DFT results

DFT (PBEsol) gives a strontium-for-tantalum substitution in Ba2BiTaO6 (R-3, rhombohedral) (1-in-4 replacement) (remark: doubtful: the moment doesn't fit the electron count, so bands are partly filled on this k-mesh) a theoretical widest DOS gap near the Fermi level EF of 1.605 eV and a theoretical E_gap (HOMO-LUMO) of 0.000 eV. In experiments on Ba2BiTaO6 (R-3), the band gap is 3.2 eV (film, 40 nm, optical absorption).

HISS predicts that MgCdZnSe3 (Cm) has a theoretical widest DOS gap near the Fermi level EF of 2.807 eV and a theoretical E_gap (HOMO-LUMO) of 2.807 eV.

hybrid DFT (HSE06) predicts that a neutral germanium vacancy (site 6 of 6) in Ge6SSe4Te (P1, triclinic) (24 atoms per supercell) has a theoretical widest DOS gap near the Fermi level EF of 0.652 eV and a theoretical E_gap (HOMO-LUMO) of 0.000 eV.

hybrid DFT (HSE06) predicts that a sulfur-for-selenium substitution (site 2 of 3) in HgZn5Se3Te3 (P3m1, trigonal) (1-in-12 replacement) has a theoretical widest DOS gap near the Fermi level EF of 1.152 eV and a theoretical E_gap (HOMO-LUMO) of 1.152 eV.

TASK predicts that a neutral Cl vacancy (2-fold site) in KMgCl3 (P4/mbm) (40-atom cell) has a theoretical widest DOS gap near the Fermi level EF of 4.596 eV and a theoretical E_gap (HOMO-LUMO) of 2.836 eV.

HISS gives a gallium-for-germanium substitution in SnHfGe2O7 (C2, monoclinic) (Ga doping level: 16.7%) a theoretical widest DOS gap near the Fermi level EF of 1.842 eV, a theoretical E_gap (HOMO-LUMO) of 1.746 eV, a net spin magnetization integrated over the cell of 1 μ_B and a highest spin magnetic moment among all atomic sites of 0.247 μ_B.

hybrid DFT (HSE06) predicts that Ge substituting for Co in La2FeCoO6 (R-3) (1 in 4) has a theoretical widest DOS gap near the Fermi level EF of 2.355 eV, a theoretical E_gap (HOMO-LUMO) of 0.000 eV, a net spin magnetization integrated over the cell of 19 μ_B and a highest spin magnetic moment among all atomic sites of 4.085 μ_B.

DSH gives a fluorine-for-oxygen substitution (site 3 of 9) in La3YSc2O9 (Cm, monoclinic) (1-in-27 replacement) a theoretical widest DOS gap near the Fermi level EF of 4.974 eV, a theoretical E_gap (HOMO-LUMO) of 0.731 eV, a net spin magnetization integrated over the cell of 1 μ_B and a highest spin magnetic moment among all atomic sites of 0.053 μ_B.

hybrid DFT (HSE06) gives Mg substituting for Cu in CuMoO4-III (P-1) (1 in 4) (remark: not the ground state) a theoretical widest DOS gap near the Fermi level EF of 2.845 eV, a theoretical E_gap (HOMO-LUMO) of 2.845 eV, a net spin magnetization integrated over the cell of 3 μ_B and a highest spin magnetic moment among all atomic sites of 0.778 μ_B.

DD-RSH-CAM gives orthorhombic AgCNS (Pnnm, orthorhombic) a theoretical widest DOS gap near the Fermi level EF of 4.710 eV and a theoretical E_gap (HOMO-LUMO) of 4.710 eV. When AgCNS (C2/c) is measured, the band gap is 3.4 eV (powder, nanostructure, diffuse reflectance).

WC gives Be substituting for Cu in delafossite CuGaO2 (R-3m) (14.3% Be) a theoretical widest DOS gap near the Fermi level EF of 0.653 eV and a theoretical E_gap (HOMO-LUMO) of 0.000 eV. Measurements on undoped CuGaO2 (R-3m) find a band gap of 2.55 eV (powder, optical absorption).

DD-RSH-CAM gives a neutral sulfur vacancy (site 2 of 4) in Zn6S4SeTe (Cm, monoclinic) (36 atoms per supercell) a theoretical widest DOS gap near the Fermi level EF of 2.700 eV and a theoretical E_gap (HOMO-LUMO) of 2.700 eV.